First-principles data

## CsNa2As (space group Pmmn)
AM05 results
remark: without LO-TO splitting
top optical phonon: 212 cm-1

## Zr2TiVS8 (zirconium titanium vanadium sulfide) (space group P-3m1, trigonal), at p = 2 GPa
r2SCAN+D3(BJ) results
volume: 19.5 Å³/atom

## intermetallic Mg3PtAu2 (space group P4/mmm, tetragonal)
DFT (r2SCAN) results
volume: 16.7 Å³/atom

## Ag3P11 (silver phosphide) (space group Cm, monoclinic), (100) plane strained biaxially by +2%
hybrid DFT (HSE06) results
calculated smallest direct gap: 1.885 eV
median energy of the optical transitions: 4.812 eV

## CuAgHgSnTe4 (space group I-4)
SevenNet-0 (machine-learned potential) results
bulk modulus: 40 GPa

## Al3Ga5NSb7 (space group Pmm2, orthorhombic)
DFT-PBEsol results
energy of formation: -0.05 eV/atom

## C6H16ClN (space group P31c, trigonal)
rVV10 results
volume: 8.3 Å³/atom
measured: volume = 8.60 Å³/atom (120 K, diffraction)

## fluorite NpO2
PBEsol+SOC results
net moment: 0.89 μB/atom